Computed values

PBEsol predicts that hexagonal NaScS2 in P63/mmc, no. 194 has a lattice constant a of 3.714 Å, a lattice constant c of 13.30 Å, a density of 2.761 g/cm³ and a mean distance to the nearest neighbour of 2.647 Å.

r2SCAN gives orthorhombic Hf2TiVO8 in Pmm2, no. 25 (-1.6% uniaxial strain along [010]) a lattice constant a of 3.838 Å, a lattice constant b of 3.842 Å, a lattice constant c of 10.11 Å, a density of 6.505 g/cm³, a mean distance to the nearest neighbour of 1.967 Å and a shortest distance from V to its first shell of neighbours of 1.898 Å.

r2SCAN predicts that orthorhombic Sc3SbIn2F14 in Imm2, no. 44 (at 10 GPa) has a lattice constant a of 6.495 Å, a lattice constant b of 8.058 Å, a lattice constant c of 10.44 Å, a density of 4.571 g/cm³, a mean distance to the nearest neighbour of 2.104 Å and a shortest distance from F to its first shell of neighbours of 1.955 Å.

HSE06+D3 gives N in C2/m (remark: doubtful: two programs disagree under rev-vdW-DF2) a lattice constant a of 5.911 Å.

r2SCAN+rVV10 predicts that Pb2HgO2Cl2 in C2/m (+1.2% biaxial strain in the (010) plane) has a lattice constant a of 11.94 Å, a lattice constant b of 3.866 Å, a density of 7.786 g/cm³, a mean distance to the nearest neighbour of 2.424 Å and a strain normal to the (010) plane of -1.156 %.

In experiments on VS (Pnma), a = 5.854, b = 3.31, c = 5.825 Å (diffraction, on the paper's own axes). In experiments on VS (phase not stated), the density is 4.89 g/cm³ (specific gravity). r2SCAN gives VS in Pnma a lattice constant a of 5.846 Å, a lattice constant b of 3.209 Å, a lattice constant c of 5.764 Å, a density of 5.099 g/cm³, a mean distance to the nearest neighbour of 2.323 Å and a shortest distance from S to its first shell of neighbours of 2.323 Å.

As measured, CdO (Fm-3m) has a = 4.7 Å and a density of 8.2 g/cm³ (rock-salt). PBEsol gives CdO in Fm-3m a lattice constant a of 4.703 Å, a density of 8.201 g/cm³ and a mean distance to the nearest neighbour of 2.351 Å.

r2SCAN predicts that PtAu2AgIn2 in R3m (at 3 GPa) has a lattice constant a of 4.115 Å, a lattice constant c of 25.33 Å, a density of 12.42 g/cm³, a mean distance to the nearest neighbour of 2.727 Å, a shortest distance from Au to its first shell of neighbours of 2.703 Å and a longest distance from Au to its first shell of neighbours of 2.909 Å.

PBEsol gives orthorhombic Mn4Pt2CuAg in C222, no. 21 a lattice constant a of 5.302 Å, a lattice constant b of 7.739 Å, a lattice constant c of 5.314 Å, a density of 11.90 g/cm³, a mean distance to the nearest neighbour of 2.619 Å and a shortest distance from Ag to its first shell of neighbours of 2.651 Å.

Experimentally, LaRh6Ge4 (P-6m2) has a = 7.158, c = 3.873 Å (X-ray diffraction). r2SCAN gives LaRh6Ge4 in P-6m2 a lattice constant a of 7.178 Å, a lattice constant c of 3.886 Å, a density of 10.03 g/cm³ and a mean distance to the nearest neighbour of 2.550 Å.

r2SCAN gives tetragonal Li2YLuS4 in I-4m2, no. 119 a lattice constant a of 5.375 Å, a lattice constant c of 11.06 Å, a density of 4.219 g/cm³ and a mean distance to the nearest neighbour of 2.680 Å.

r2SCAN gives HfPd7 in Fm-3m (at 3 GPa) a lattice constant a of 7.858 Å, a density of 12.64 g/cm³ and a mean distance to the nearest neighbour of 2.778 Å.

r2SCAN gives Ir2Co3PtAl2 in Pmmm a lattice constant a of 3.708 Å, a lattice constant b of 3.710 Å, a lattice constant c of 7.653 Å, a density of 12.78 g/cm³ and a mean distance to the nearest neighbour of 2.609 Å.

r2SCAN predicts that orthorhombic Sc2Co2Zn in Immm, no. 71 has a lattice constant a of 3.964 Å, a lattice constant b of 5.202 Å, a lattice constant c of 7.502 Å, a density of 5.865 g/cm³ and a mean distance to the nearest neighbour of 2.433 Å.

HSE06 predicts that rhombohedral Cd6S5Te in R3, no. 146 (at 1.5 GPa) has a lattice constant a of 7.290 Å, a lattice constant c of 20.57 Å, a density of 5.063 g/cm³, a mean distance to the nearest neighbour of 2.551 Å, a shortest distance from Cd to its first shell of neighbours of 2.515 Å and a longest distance from Cd to its first shell of neighbours of 2.769 Å.

r2SCAN gives rhombohedral Na2HgMnCl6 in R3, no. 146 (spins ferromagnetic) a lattice constant a of 6.787 Å, a lattice constant c of 17.95 Å, a density of 3.577 g/cm³ and a mean distance to the nearest neighbour of 2.586 Å.